DFT results

monoclinic SiC (#8)
functional: PW91
N(E) within ~0.2 eV of EF: 0.168 states/eV per atom

rhombohedral W4Ti (#166)
functional: SCAN
N(E) within ~0.2 eV of EF: 0.397 states/eV per atom

trigonal Re2S3Se (#156)
functional: PBE+D3(BJ)
N(E) within ~0.2 eV of EF: 0.778 states/eV per atom

monoclinic NbWSi4 (#12), -0.75% uniaxial strain along [010]
functional: rev-vdW-DF2
N(E) within ~0.2 eV of EF: 0.266 states/eV per atom

monoclinic TiPdNi2Si4 (#6), -2% biaxial strain in the (001) plane
functional: revPBE
N(E) within ~0.2 eV of EF: 0.591 states/eV per atom
strain energy Es: 5.405 meV/atom
⟨σ∥⟩ (tension positive): -3.046 GPa

Si5C3Ge2 (Imm2)
functional: DFT-PBE
N(E) within ~0.2 eV of EF: 0.151 states/eV per atom

1T-LiTiS2
functional: rev-vdW-DF2
N(E) within ~0.2 eV of EF: 0.480 states/eV per atom
⟨vF⟩: 3.932 10⁵ m/s

tetragonal Fe5Co4Mn (#123)
functional: DFT (LDA)
N(E) within ~0.2 eV of EF: 1.131 states/eV per atom
near-EF spin polarization: -27.02 %
maximum local spin moment: 2.599 μ_B

Mn3NiN (P4/mmm), +1% uniaxial strain along [110]
functional: DFT-r2SCAN
N(E) within ~0.2 eV of EF: 0.746 states/eV per atom
near-EF spin polarization: -6.04 %
maximum local spin moment: 3.784 μ_B

monoclinic Ir5CoSi2Ge (#6)
functional: DFT-PBE
N(E) within ~0.2 eV of EF: 0.764 states/eV per atom
near-EF spin polarization: 1.07 %
maximum local spin moment: 0.908 μ_B

hexagonal Ti6BSi2 (#189), +1.6% biaxial strain in the (0001) plane
functional: DFT-r2SCAN
N(E) within ~0.2 eV of EF: 0.561 states/eV per atom
strain energy Es: 7.119 meV/atom
⟨σ∥⟩ (tension positive): 4.786 GPa

HfTi4N5 (I4/m)
functional: vdW-DF-cx
N(E) within ~0.2 eV of EF: 0.417 states/eV per atom

cubic HfRh3 (#221)
functional: DFT-PBEsol
N(E) within ~0.2 eV of EF: 0.856 states/eV per atom
⟨vF⟩: 4.394 10⁵ m/s
melting point: 2294 K
measured: melting point = 2278 K (quoted from Okamoto's review of the experimental Hf-Rh phase diagram)

Ni2AlFe (P4/mmm), +1.5% uniaxial strain along [001]
functional: revPBE
N(E) within ~0.2 eV of EF: 0.757 states/eV per atom
⟨vF⟩: 3.252 10⁵ m/s
near-EF spin polarization: -51.69 %
maximum local spin moment: 2.797 μ_B

1T-MoS2 (P-3m1)
functional: r2SCAN+rVV10
N(E) within ~0.2 eV of EF: 0.401 states/eV per atom
E − E(R3m): 292.3 meV/atom

rhombohedral Zn2SeTe (#166)
functional: DFT (LDA)
N(E) within ~0.2 eV of EF: 0.325 states/eV per atom
⟨vF⟩: 6.336 10⁵ m/s

tetragonal CdHgSTe (#123), at 4.5 GPa
functional: DFT-r2SCAN
N(E) within ~0.2 eV of EF: 0.210 states/eV per atom
⟨vF⟩: 8.383 10⁵ m/s

orthorhombic Ag5NiSn2 (#25), +6.75% shear strain between [001] and [010]
functional: RPBE
N(E) within ~0.2 eV of EF: 0.355 states/eV per atom

orthorhombic CoNiB (#46), +1.6% biaxial strain in the (001) plane, other dimensions held
functional: DFT-PBEsol
N(E) within ~0.2 eV of EF: 1.060 states/eV per atom
near-EF spin polarization: -35.84 %
maximum local spin moment: 0.389 μ_B
strain energy Es: 8.336 meV/atom
⟨σ∥⟩ (tension positive): 9.360 GPa

post-perovskite CaIrO3
functional: RPBE
N(E) within ~0.2 eV of EF: 0.600 states/eV per atom
near-EF spin polarization: -8.31 %
maximum local spin moment: 0.294 μ_B

Ti4CN3 (Pmmm), +4.5% biaxial strain in the (001) plane
functional: DFT (LDA)
N(E) within ~0.2 eV of EF: 0.392 states/eV per atom

tetragonal Mn3Co3Sn2 (#115), -0.8% biaxial strain in the (001) plane
functional: DFT-PBEsol
N(E) within ~0.2 eV of EF: 1.099 states/eV per atom
near-EF spin polarization: -52.22 %
maximum local spin moment: 2.977 μ_B
strain energy Es: 1.143 meV/atom
⟨σ∥⟩ (tension positive): -1.585 GPa

IrPt (Cmmm)
functional: revTPSS
N(E) within ~0.2 eV of EF: 1.164 states/eV per atom
⟨vF⟩: 5.730 10⁵ m/s

trigonal AlVC2 (#156)
functional: DFT-PBEsol
N(E) within ~0.2 eV of EF: 0.271 states/eV per atom